Calculated properties

According to PBEsol, HfWN2 (Cm) has a formation enthalpy of -1.01 eV/atom.

At the GFN1-xTB (tight binding) level, Bi2Te (P-3m1) shows a volume per atom of 31.5 Å3/atom.

According to PBEsol, Ir2Ni2SiGe3 (Pm) (under 16 GPa pressure) has a lattice parameter a of 5.380 Å, a unit-cell edge length b of 3.286 Å, a c-axis length of 5.865 Å, a density of 11.98 g/cc, an average distance from each atom to its closest neighbor of 2.328 Å and a shortest bond length from Ge to its first coordination sphere of 2.314 Å.

At the HSE06@PBE level, WMoSTe3 (P3m1) (uniaxial [1-100] strain of +2%) shows a calculated band gap of 0.72 eV.

At the MACE-MPA-0 (machine-learned potential) level, cubic perovskite PbSnO3 (Pm-3m) shows a volume per atom of 14.0 Å3/atom. In experiments on PbSnO3 (Fd-3m), the volume is 15.39 Å³/atom (diffraction).

According to HSE06@PBE, a free-standing 2D crystal of Sb2Se2Te has a calculated min. direct gap of 1.381 eV.

At the PBE level, BaSrMn2O5 (Pmc21) (spin-restricted) shows a volume per atom of 13.0 Å3/atom.

According to r2SCAN0, GeZr2O6 (C2) has a calculated band gap of 7.03 eV.

According to LDA, Co4GeSi3 (R3) (under 4 GPa pressure) (remark: without LO-TO splitting) has a highest phonon wavenumber at q = 0 (without LO–TO splitting) of 445 cm-1.

At the revPBE level, Ag2ClBr (P4/nmm) shows a volume per atom of 24.9 Å3/atom.

At the PBEsol level, GaAl3O6 (R-3) shows a formation enthalpy of -2.77 eV/atom.

At the SevenNet-l3i5 (machine-learned potential) level, Ni3Al (P63/mmc) shows a formation enthalpy of -0.45 eV/atom. When Ni3Al (L1_2, Pm-3m) is measured, the formation enthalpy is -37.5 kcal/mol.

At the r2SCAN level, Ag2H6SeSO10 (P1) shows a static k value of 6.5.

According to r2SCAN+rVV10, Ru4GeSi3 (Pm) (in the Pt4GeSi3 lattice) has an average DOS within approximately ±0.2 eV of the Fermi level of 0.873 states/eV per atom.

At the LDA level, Fe2Co2Ni (R3m) shows an average DOS within approximately ±0.2 eV of the Fermi level of 1.265 states/eV per atom, a spin polarization around the Fermi energy of -24.32 % and a maximum site-projected spin moment of 2.288 μ_B.

According to PBEsol, ilmenite-type MgTiO3 (under 2.5 GPa pressure) has a volume per atom of 10.1 Å3/atom. Experiment gives MgTiO3 (R-3) at ambient pressure a volume of 10.25 Å³/atom (diffraction).

At the PBEsol level, TiVSi2 (Pmmm) shows a lattice parameter a of 3.403 Å, a unit-cell edge length b of 3.755 Å, a c-axis length of 4.178 Å, a density of 4.820 g/cc and an average distance from each atom to its closest neighbor of 2.534 Å.

At the GW (G0W0 from PBE) level, BC2N (P2221) (uniaxial [001] strain of +1%) shows a calculated band gap of 3.67 eV. Measurements on unstrained BC2N (phase not stated) find a band gap of 2.0 eV.

According to PBE, PdNiGe2 (P21/m) (-1% equibiaxial strain in (001)) has an average DOS within approximately ±0.2 eV of the Fermi level of 0.377 states/eV per atom, an energy difference ΔE with respect to the unstrained lattice of 1.710 meV atom⁻¹ and a half-trace of the in-plane stress tensor (compression negative) of -1.703 GPa.

At the GFN1-xTB (tight binding) level, NbW2MoS8 (Pmm2) shows a lowest zone-center optical phonon frequency (negative if imaginary) of 20.35 cm-1.

According to r2SCAN, a free-standing 2D crystal of MoS2 (uniaxial strain of +1.5% parallel to the shortest primitive vector) (remark: without LO-TO splitting) has a highest phonon wavenumber at q = 0 (without LO–TO splitting) of 467 cm-1.

According to PBEsol, ZrAlFe4 (Pmma) (FM) has a net magnetization of 1.00 μB per atom.

According to PBE, TaNb3As2N2 (Cm) (remark: doubtful: it includes the strain energy of another functional's geometry) has a formation enthalpy of -0.65 eV/atom.

According to LDA, Ga2NI (P-6m2) (in the Ga2NBr lattice) has an average DOS within approximately ±0.2 eV of the Fermi level of 0.170 states/eV per atom.

According to GFN1-xTB (tight binding), IrCo3Si4 (R3) has a lowest zone-center optical phonon frequency (negative if imaginary) of 123.4 cm-1.

At the PBEsol+U level, CoF2 (P42/mnm) shows a volume per atom of 11.6 Å3/atom. Experiment gives it a volume of 11.68 Å³/atom (diffraction).

At the MACE-MPA-0+D3(BJ) (machine-learned potential) level, In4Ga2P3Sb3 (Cm) (+0.8% equibiaxial strain in (001)) shows a volume per atom of 28.0 Å3/atom.

At the r2SCAN+SOC level, SnCdHgSe3 (P3m1) shows a formation enthalpy of -0.37 eV/atom.

At the LDA level, RhPt (R-3m) (-0.8% equibiaxial strain in (0001)) shows an average DOS within approximately ±0.2 eV of the Fermi level of 1.657 states/eV per atom and an average Fermi velocity of 4.364 10⁵ m/s.

At the PET-OMat-S (machine-learned potential) level, Pb3CdSeTe3 (Pmmm) (uniaxial [010] strain of -1.2%) shows an energy difference ΔE with respect to the unstrained lattice of 1.264 meV atom⁻¹ and a uniaxial stress σ (positive in tension) of -1.084 GPa.

At the PBE+D3(BJ) level, BiScSe2Te (R3m) shows a volume per atom of 27.2 Å3/atom.

According to PBE, TiSiC2 (P3m1) (in the HfSiC2 lattice) has a calculated band gap of 1.14 eV.